First-principles data

Q: What does PBE+D3(BJ) give for trigonal In₃GaSe₃S [P3m1, trigonal]?
A: The energy of formation is -0.5 eV per atom.

Q: What does MACE-MPA-0 (machine-learned potential) give for tetragonal strontium ruthenium tin oxide Sr₂RuSnO₆ [I4/m, tetragonal] (uniaxial strain ∥ [110]: +4.5%)?
A: The volume is 14 Å³ per atom.

Task: estimate the vdW-DF result for tetragonal potassium tantalum niobium oxide K₃Ta₂NbO₉ [P4/mmm, tetragonal] (remark: doubtful: it includes the strain energy of another functional's geometry).
Answer: energy of formation -2.9 eV per atom

Measurements on NaS (R-3m) find a volume of 26.23 Å³/atom (diffraction).
Q: What does DFT-PBEsol give for beta-sodium disulfide?
A: The volume is 22 Å³ per atom.

Q: What does DFT-PBE give for rhombohedral silver scandium fluoride AgScF₄ [R3̄m, rhombohedral] (remark: doubtful)?
A: The hole mass (harmonic mean over directions) is 5.173 m_e.

Task: estimate the PBE+D3(BJ) result for orthorhombic SrPbAsBr [Pmm2, orthorhombic].
Answer: volume 42 Å³ per atom

Q: What does DFT-PBEsol give for rhombohedral RuIr₃GeSi₃ [R3, rhombohedral]?
A: The density is 12.99 g/cm³, the mean distance to the nearest neighbour is 2.493 Å, the lattice constant a is 6.691 Å, the lattice constant c is 8.255 Å and the mean distance from the Ir site to its 13 nearest neighbours is 2.721 Å.

In experiments on LiTaO3 (R3c) at ambient pressure, the band gap is 4.7 eV.
Q: What does HSE06@PBE give for paraelectric lithium tantalate (at 16 GPa)?
A: The calculated band gap is 5.3 eV.